Computed values

According to DFT (r2SCAN), the (11-20) surface of Ba-Mg-Au compound Ba2MgAu (R3m, rhombohedral) (14.2 Å thick) has a DOS within ~0.2 eV of E_F of 0.893 states/eV per atom. At the r2SCAN+SOC level, the point defect Ga(Mg) (site 1 of 4) in Mg-In-Al compound Mg9In2Al (P4/mmm, tetragonal) (on 1 of 36 sublattice sites) (remark: doubtful: it includes the strain energy of another functional's geometry) shows a substitutional energy of -0.08 eV. At the DFT-PBEsol level, Hf2Ta4Si3Ge (Amm2, orthorhombic) shows a bulk modulus K of 196 GPa. At the DFT (r2SCAN) level, the (110) surface of VCrIrSi (F-43m) (6.2 Å film) (remark: doubtful) shows a DOS within ~0.2 eV of E_F of 0.537 states/eV per atom, a spin polarisation near the Fermi level of -27.58 % and a highest spin moment of any atom of 3.305 μ_B. At the vdW-DF-C09 level, a nanosheet of Sn2PtS5Se (Cm, monoclinic) (1L nanosheet) (remark: doubtful) shows an ionization potential (IP) of 6.31 eV. According to vdW-DF-cx, the point defect Li(In) in hexagonal yttrium indium oxide (P63cm, hexagonal) (on 1 of 6 sublattice sites) (remark: doubtful) has a computed widest band gap in the vicinity of the Fermi level of 1.940 eV. In the lab, undoped YInO3 (P63cm) shows a band gap of 3.8 eV (powder, diffuse reflectance edge). At the DFT (LDA) level, the (010) surface of Ru-Ni compound Ru4Ni (Immm, orthorhombic) (3.7 Å thick) shows a DOS within ~0.2 eV of E_F of 1.818 states/eV per atom. According to hybrid DFT (HSE06), a neutral Sb-on-P antisite in Ga5PSb4 (I-4) (40-atom cell, from the pure elements) (remark: doubtful: it includes the strain energy of another functional's geometry) has a formation energy E_f of 0.54 eV. At the SG4 level, the (11-20) surface of germanium carbide (GeC) (P-6m2, hexagonal) (8.0 Å thick) (remark: doubtful: it includes the strain energy of another functional's geometry) shows a γ_surf of 1.92 J/m². According to hybrid DFT (HSE06), the (100) surface of HgZnTe2 (Pna21) (7.7 Å film) has a computed lowest direct band-gap energy E_dir of 1.850 eV. At the hybrid DFT (HSE06) level, a (100)-oriented film of Ru-Ni compound Ru4Ni3 (t_film ≈ 8 Å, surface ∥ parent {221}_cubic, outermost Ru → Ir) shows a computed E_g of 0.00 eV. At the hybrid DFT (HSE06) level, manganese tetraboride (MnB4) (Pnnm, orthorhombic) shows a computed E_g of 0.00 eV. At the vdW-DF2 level, the point defect Zr(V) in Nb-V-Rh compound Nb2VRh (P42/mmc, tetragonal) (on 1 of 8 sublattice sites) shows a DOS within ~0.4 eV of E_F of 1.053 states/eV per atom. According to r2SCAN+rVV10, the (10-10) surface of hexagonal Laves phase HfFe2 (4.2 Å thick) has a DOS within ~0.2 eV of E_F of 0.913 states/eV per atom, a spin polarisation near the Fermi level of -28.69 % and a highest spin moment of any atom of 2.939 μ_B. According to TPSS, the point defect Sb(As) in magnesium platinum arsenide MgPt5As (P4/mmm, tetragonal) (on 1 of 4 sublattice sites) (remark: doubtful: it includes the strain energy of another functional's geometry) has a substitutional energy of 0.24 eV. According to hybrid DFT (HSE06), the In-Al compound In2Al (C2/c, monoclinic) has a computed E_g of 0.00 eV. At the DFT-PBEsol level, a neutral Sb vacancy (site 2 of 2) in B4PAsSb2 (R3m) (32-atom cell) (remark: doubtful: the moment doesn't fit the electron count, so bands are partly filled on this k-mesh) shows a total spin magnetic moment of the cell of 0.625 μ_B and a highest spin moment of any atom of 0.178 μ_B. According to hybrid DFT (HSE06), the (001) surface of zinc antimonide ZnSb2 (P21/c, monoclinic) (8.6 Å thick) has a computed lowest direct band-gap energy E_dir of 1.216 eV. At the r2SCAN+D3(BJ) level, a sheet of RuSe2 (C2/m) (1 layer) shows an electron affinity χ of 4.39 eV. According to MS-PBEl, the (11-20) surface of platinum palladium germanide Pt2PdGe4 (R-3m, rhombohedral) (4.0 Å thick) (remark: doubtful: it includes the strain energy of another functional's geometry) has a γ_surf of 0.92 J/m². At the hybrid DFT (HSE06) level, the (110) surface of Ir-Ni compound Ir4Ni5 (I4/mmm, tetragonal) (22.0 Å thick) (remark: doubtful: it includes the strain energy of another functional's geometry) shows a γ_surf of 2.66 J/m². According to DFT (LDA), LaCu2BiO2Se2 (P4mm, tetragonal) has a computed HOMO-LUMO gap of 0.000 eV. At the PET-OMat-S (machine-learned potential) level, the point defect Hg(Ga) (site 1 of 5) in InGa5P2As4 (Pmm2, orthorhombic) (on 1 of 10 sublattice sites) shows a substitutional energy of 1.47 eV. At the hybrid DFT (HSE06) level, Se substituting for O (2-fold site) in ZnWO4 (P2/c) (1 in 16) (remark: doubtful: it relaxed to a cell whose proportions differ from the given one's by over 8%) shows a computed widest band gap in the vicinity of the Fermi level of 3.627 eV and a computed HOMO-LUMO gap of 3.627 eV.